{"compound": "CrB-type GaSc", "method": "DFT (r2SCAN)", "D_calc [g/cc]": 4.782, "Ga-site bond length averaged over the 9 nearest neighbours [Å]": 2.820}
{"compound": "Rb2CsSbF6", "space_group": "No. 146", "method": "CAM-B3LYP", "lowest optical phonon frequency at Γ (imaginary shown as negative) [cm-1]": 61.52}
{"compound": "ZrHfSe2Te2", "space_group": "No. 164", "system": "-1% (0001) biaxial strain", "method": "vdW-DF3-opt1", "mean density of states in a window of roughly ±0.2 eV centred on EF [states/eV per atom]": 0.270, "strain energy [meV per atom]": 1.909, "mean in-plane stress σ∥ (positive = tensile) [GPa]": -1.032}
{"compound": "Ta4Rh3Au5", "space_group": "Cm", "method": "DFT-LDA", "E_f [eV per atom]": -0.23}
{"compound": "NiPdGe", "space_group": "No. 129", "system": "+0.75% (110) biaxial strain", "method": "hybrid DFT (HSE06)", "remark": "without LO-TO splitting", "top zone-centre optical mode [cm-1]": 299}
{"compound": "Ti4S3O3", "space_group": "No. 5", "method": "DFT (PBEsol)", "Hill-averaged Poisson ratio": 0.292, "longitudinal wave speed cL in a polycrystal [km/s]": 6.669, "polycrystalline shear wave velocity [km/s]": 3.615, "ΘD (elastic) [K]": 499.2}
{"compound": "CoMnSi4", "space_group": "No. 123", "method": "DFT (r2SCAN)", "net spin moment [μ_B/atom]": 0.20}
{"compound": "orthorhombic barium disilicide", "system": "uniaxial strain ε = +0.5% along [001]", "method": "DFT (r2SCAN)", "lowest optical phonon frequency at Γ (imaginary shown as negative) [cm-1]": 54.26}
{"compound": "CdCu2GeS2Se2", "space_group": "No. 42", "system": "-1.2% (001) biaxial strain", "method": "CAM-B3LYP", "remark": "without LO-TO splitting", "top zone-centre optical mode [cm-1]": 372}
{"compound": "Ni2TaSi2", "space_group": "No. 139", "method": "hybrid DFT (HSE06)", "mean density of states in a window of roughly ±0.2 eV centred on EF [states/eV per atom]": 0.260}
{"compound": "GaInSc2N4", "space_group": "No. 65", "system": "+3.6% (100) biaxial strain", "method": "PET-MAD-S 1.6+D3(BJ) (machine-learned potential)", "strain energy [meV per atom]": 39.61, "mean in-plane stress σ∥ (positive = tensile) [GPa]": 15.00}
{"compound": "Si7Ge", "space_group": "No. 215", "method": "RPA@r2SCAN", "alloy formation energy referenced to the Fd-3m phases of germanium and silicon [meV per atom]": -0.709}
{"compound": "NiWTi2", "space_group": "No. 123", "method": "DFT (PBEsol)", "cell volume per atom [Å^3/atom]": 14.4}
{"compound": "Cs2H2FI3", "space_group": "No. 42", "method": "ωB97X", "computed direct band gap [eV]": 8.152}
{"compound": "AgNaF2", "space_group": "No. 194", "method": "DFT (PBEsol)", "lowest optical phonon frequency at Γ (imaginary shown as negative) [cm-1]": 43.71, "photon energy at which the absorption coefficient reaches 10 μm⁻¹ [eV]": 4.065, "R at 589 nm [%]": 8.472, "refractive index n (λ = 589 nm)": 1.820, "absorption index k at 589 nm": 0.035, "refractive index n (λ = 193 nm)": 1.639}
{"compound": "TlK4CuO2S", "space_group": "P4/mmm", "method": "DFT (r2SCAN)", "remark": "without LO-TO splitting", "top zone-centre optical mode [cm-1]": 620}
{"compound": "NbIrCuAl", "space_group": "F-43m", "method": "hybrid DFT (HSE06)", "computed band gap Eg [eV]": 0.51}
{"compound": "Ga2ZnMgBa", "space_group": "No. 119", "method": "DFT (r2SCAN)", "mean density of states in a window of roughly ±0.2 eV centred on EF [states/eV per atom]": 0.417}
{"compound": "LiAgCl2", "space_group": "P-4m2", "method": "hybrid DFT (HSE06)", "computed direct band gap [eV]": 3.948}
{"compound": "GaIn3SbAs3", "space_group": "No. 38", "method": "ωB97X", "remark": "doubtful: the run may have ended in a false, metastable or unconverged electronic or spin state", "computed band gap Eg [eV]": 4.05}
{"compound": "NiCr", "space_group": "No. 123", "method": "PET-OMat-S (machine-learned potential)", "E_f [eV per atom]": 0.04}
{"compound": "molybdenum trisulfide (MoS3)", "space_group": "No. 74", "method": "DFT (PBEsol)", "E_f [eV per atom]": -0.37, "lab value": "MoS3 (phase not stated): formation enthalpy -61.2 kcal/mol (298 K)"}
{"compound": "CoSrSi", "space_group": "No. 129", "method": "HISS+SOC", "computed band gap Eg [eV]": 0.00}
{"compound": "Cu2BaTe2", "space_group": "No. 139", "method": "revTPSS", "cell volume per atom [Å^3/atom]": 25.0}
{"compound": "In2ScYN4", "space_group": "No. 65", "method": "RPA@r2SCAN", "E_f [eV per atom]": -0.91}
{"compound": "LaAg3Zn2", "space_group": "P6/mmm", "system": "on the lattice of LaPt3Zn2", "method": "DFT (PBEsol)", "computed band gap Eg [eV]": 0.00}
{"compound": "CrSeTe", "space_group": "No. 156", "method": "rVV10", "cell volume per atom [Å^3/atom]": 23.9}
{"compound": "GaMo", "space_group": "No. 63", "method": "BEEF-vdW", "cell volume per atom [Å^3/atom]": 15.4}
{"compound": "CuPdTiY", "space_group": "No. 216", "method": "DFT (PBEsol)", "remark": "doubtful: the cell is unstable against strain in DFT", "elastic tensor component C11 [GPa]": 129.4, "elastic tensor component C12 [GPa]": 99.62, "elastic tensor component C44 [GPa]": -23.51}
{"compound": "SnRhV", "space_group": "No. 216", "method": "GW (G0W0@r2SCAN)", "computed direct band gap [eV]": 1.425}
{"compound": "AlGaHgTe4", "space_group": "No. 82", "method": "PET-OMAD-S+D3(BJ) (machine-learned potential)", "E_f [eV per atom]": -0.23}
{"compound": "tetragonal zinc diphosphide", "system": "uniaxial strain ε = -0.75% along [001]", "method": "r2SCAN+D3(BJ)", "mean electronic dielectric constant ε∞": 9.021, "polarization-averaged long-wavelength refractive index": 3.003, "lab value": "unstrained ZnP2 (P41212): refractive index 3.28 (single crystal, at 632.8 nm, in the basal plane, 293 K)"}